trigonal BiRu2O6 (P-31m) by DFT-r2SCAN -> largest atomic moment 1.29 μB, magnetisation 0.00 T, lead of parallel spins over the best other order -39 meV per magnetic atom
trigonal dichromium tritelluride (Cr2Te3) (P-31c) by DFT-r2SCAN -> largest atomic moment 3.36 μB, magnetisation 0.55 T, size of the spin polarisation at Fermi level 77 %, lead of parallel spins over the best other order 34 meV per magnetic atom [lab value: ordered moment 2.6 μB (trigonal, Cr-deficient NiAs-type, for Cr, neutron diffraction), net moment 0.8 μB/atom (from magnetisation measurements)]
Mn12Ge5 (I4/m) by DFT-r2SCAN -> largest atomic moment 3.85 μB, magnetisation 0.65 T, size of the spin polarisation at Fermi level 62 %, lead of parallel spins over the best other order -79.4 meV per magnetic atom
orthorhombic Sr2CuF6 (Cmce) by r²SCAN+U (remark: the magnetic order is undecided) -> largest atomic moment 0.79 μB, magnetisation 0.10 T, lead of parallel spins over the best other order 0.0 meV per magnetic atom
monoclinic ZnVO3 (C2/c) by r²SCAN+U (remark: the magnetic order is undecided) -> largest atomic moment 0.82 μB, magnetisation 0.22 T, lead of parallel spins over the best other order 1 meV per magnetic atom
monoclinic MnSc2Se2S2 (Cm) by DFT-r2SCAN -> largest atomic moment 4.30 μB, magnetisation 0.00 T, lead of parallel spins over the best other order -16 meV per magnetic atom
orthorhombic Ag2FeSnSe4 (Pmn2_1) by r²SCAN+rVV10 -> largest atomic moment 3.31 μB, magnetisation 0.00 T, lead of parallel spins over the best other order -12 meV per magnetic atom
hexagonal Ca6FeSb2 (P-62m) by DFT-r2SCAN (remark: the magnetic order is undecided) -> largest atomic moment 3.35 μB, magnetisation 0.13 T, size of the spin polarisation at Fermi level 30 %
MnPd4Al3 (R-3m) by DFT-r2SCAN -> largest atomic moment 4.12 μB, magnetisation 0.45 T, size of the spin polarisation at Fermi level 12 %, lead of parallel spins over the best other order 8 meV per magnetic atom
Ba3Ru2O7 (I4/mmm) by DFT-r2SCAN (remark: the magnetic order is undecided) -> largest atomic moment 1.14 μB, magnetisation 0.28 T, size of the spin polarisation at Fermi level 77 %, lead of parallel spins over the best other order 1 meV per magnetic atom
cubic Sr6BiO8 (Fm-3m) by DFT-r2SCAN (remark: the magnetic order is undecided) -> largest atomic moment 0.08 μB, magnetisation 0.03 T, size of the spin polarisation at Fermi level 49 %
eta-W3Mn3C by DFT-r2SCAN -> largest atomic moment 2.90 μB, magnetisation 0.40 T, size of the spin polarisation at Fermi level 10 %
tetragonal Mn2Co5SiB2 (P4/mbm) by DFT-r2SCAN -> largest atomic moment 3.39 μB, magnetisation 1.14 T, size of the spin polarisation at Fermi level 26 %, lead of parallel spins over the best other order 50 meV per magnetic atom
hexagonal Ce2Mn3Cu9As7 (P-6) by DFT-r2SCAN -> largest atomic moment 4.09 μB, magnetisation 0.00 T, size of the spin polarisation at Fermi level 0.00 %
Ni5CoS8 (F-43m) by DFT-r2SCAN -> largest atomic moment 1.81 μB, magnetisation 0.03 T, size of the spin polarisation at Fermi level 52 %, lead of parallel spins over the best other order 40 meV per magnetic atom
Ba2CeMnO5 (P21/c) by r²SCAN+U -> largest atomic moment 3.86 μB, magnetisation 0.00 T, lead of parallel spins over the best other order -2 meV per magnetic atom
hauerite (MnS2) (Pa-3) by DFT-r2SCAN -> largest atomic moment 4.28 μB, magnetisation 0.00 T, lead of parallel spins over the best other order -115 meV per magnetic atom [lab value: ordered moment 5 μB (pyrite, for Mn)]
rutile manganese difluoride (P4_2/mnm) by r²SCAN+U -> largest atomic moment 4.26 μB, magnetisation 0.00 T, lead of parallel spins over the best other order -18 meV per magnetic atom [lab value: ordered moment 5 μB (rutile, for Mn)]
cubic MgMo2O4 (Fd-3m) by r²SCAN+U+rVV10 -> largest atomic moment 1.74 μB, magnetisation 0.00 T, lead of parallel spins over the best other order -229 meV per magnetic atom
Ni3Rh4 (I4/mmm) by DFT-r2SCAN (remark: the magnetic order is undecided) -> largest atomic moment 1.03 μB, magnetisation 0.78 T, size of the spin polarisation at Fermi level 20.7 %, lead of parallel spins over the best other order 3 meV per magnetic atom
spinel MnCr2S4 (Fd-3m) by DFT-r2SCAN -> largest atomic moment 4.14 μB, magnetisation 0.54 T, lead of parallel spins over the best other order -5 meV per magnetic atom [lab value: ordered moment 4.7 μB (for Mn, at 4.2 K, by neutron diffraction), saturation moment per atom 0.186 μB (spinel, low temperature, canted Mn sublattice)]
monoclinic strontium nickel tungstate (Sr2NiWO6) (P2_1/c) by DFT-r2SCAN -> largest atomic moment 1.66 μB, magnetisation 0.00 T, lead of parallel spins over the best other order -24 meV per magnetic atom [lab value: Sr2NiWO6 (tetragonal B-site ordered double perovskite, I4/m): ordered moment 1.9 μB (for Ni, 1.5 K, neutron powder diffraction)]
hexagonal Co3Ru (P-6m2) by DFT-r2SCAN -> largest atomic moment 1.94 μB, magnetisation 0.00 T, size of the spin polarisation at Fermi level 0.00 %, lead of parallel spins over the best other order -23.6 meV per magnetic atom
tetragonal Ba4Mo3O10 (I4/mmm) by DFT-r2SCAN -> largest atomic moment 0.90 μB, magnetisation 0.00 T, size of the spin polarisation at Fermi level 0.00 %